Computed values

Q: What does r²SCAN give for the copper vanadium oxide Cu4V2O7 (C2221)?
A: The net spin moment is 0.00 Bohr magnetons per atom.

Task: estimate the DFT-LDA result for ordered Ge0.125Si0.875 (Pm) ([010]–[100] shear strain: +1.5%).
Answer: theoretical smallest valence-to-conduction band gap at the same k-point 0.259 eV

Q: What does DFT-LDA give for the manganese vanadium ruthenium oxide MnV2RuO6 (R3) (remark: doubtful: it includes the strain energy of another functional's geometry)?
A: The formation energy from the elements is -2.03 eV per atom.

Task: estimate the GGA-PBEsol result for ordered Sc0.5Ga0.5N (P4/mmm) (+0.8% [110] uniaxial strain).
Answer: volume 10.6 Å3/atom

Task: estimate the GGA-PBE result for Ta2Ag intermetallic (I4/mcm) (using the Ta2Ni cell parameters).
Answer: electronic density of states near the Fermi level (within about 0.2 eV) 0.632 states/eV per atom

Task: estimate the GFN1-xTB (tight binding) result for the gallium aluminum arsenide Ga2AlAs3 (Cm).
Answer: compression modulus 58 GPa

Task: estimate the GGA-PBE result for ordered In0.4Ga0.2Al0.4Sb (Cm) (remark: doubtful: the gap is so narrow that the bands may be crossed or inverted).
Answer: theoretical band gap 0.11 eV

Task: estimate the GGA-PBE result for FeCo9 intermetallic (P-6m2) (+1.5% [1-100] uniaxial strain).
Answer: volume 11.0 Å3/atom

Q: What does GGA-PBEsol give for Pt2NBr (P-4m2) (using the Pt2NI cell parameters)?
A: The ⟨v_F⟩ is 1.938 10⁵ m/s.

Task: estimate the SevenNet-l3i5 (machine-learned potential) result for ordered Hf0.5Zr0.5NbO4 (C222).
Answer: softest optical mode frequency at q = 0 (negative if unstable) 81.19 cm-1

Q: What does optB88-vdW give for the tantalum selenide TaSe2 (P63/mmc) (P = 2 GPa)?
A: The volume is 22.0 Å3/atom.
In experiments on TaSe2 (P63/mmc) at ambient pressure, the volume is 21.58 Å³/atom (diffraction).

Q: What does GGA-PBEsol give for Pt7Ag intermetallic (Fm-3m)?
A: The compression modulus is 266 GPa.

Q: What does PBE+U give for the manganese silver gallium oxide Mn3Ag2GaO8 (P2/c)?
A: The net spin moment is 0.71 Bohr magnetons per atom.

Task: estimate the RPBE result for Ga3PAs2 (P3m1) (P3m1 order with 17% unlike pairs) (remark: doubtful: it includes the strain energy of another functional's geometry).
Answer: energy relative to the P63mc ordering -0.378 meV/atom

Task: estimate the PBEsol+D3(BJ) result for MgB2F8 (P-3m1) (remark: doubtful).
Answer: hole effective mass (harmonic mean over directions) 7.468 mₑ

Task: estimate the DFT-LDA result for the gallium aluminum antimonide GaAl2Sb3 (P3m1).
Answer: softest optical mode frequency at q = 0 (negative if unstable) 43.76 cm-1

Q: What does PW91 give for RuPd intermetallic (P4/mmm)?
A: The volume is 14.5 Å3/atom.

Q: What does GLLB-SC give for the tin oxide SnO2 (P42/nmc)?
A: The electron band mass is 0.22 mₑ.
In the lab, SnO2 (P42/mnm) shows an electron mass of 0.3 m_e (density-of-states).

Q: What does LAK give for ordered Ta0.75Nb0.25C (Cmmm)?
A: The volume is 11.4 Å3/atom.

Q: What does GGA-PBEsol give for zircon-type ScPO4 (+0.75% [110] uniaxial strain)?
A: The static relative permittivity is 11.4.

Q: What does PBE+D3(BJ) give for ordered K0.5Li0.5Te (P63/mmc) (P = 0.5 GPa)?
A: The theoretical band gap is 0.00 eV.

Task: estimate the GGA-PBE result for the rubidium lithium selenide RbLiSe (F-43m).
Answer: volume 33.7 Å3/atom

Task: estimate the AM05 result for MoAg intermetallic (P4/mmm) (remark: without LO-TO splitting).
Answer: highest phonon wavenumber at q = 0 (without LO–TO splitting) 220 cm-1

Task: estimate the PET-MAD-S 1.6 (machine-learned potential) result for Ge2SiC (P-4m2) (-1% biaxial strain in the (100) plane).
Answer: E_strain 2.458 meV/atom and mean in-plane stress (negative in compression) -2.437 GPa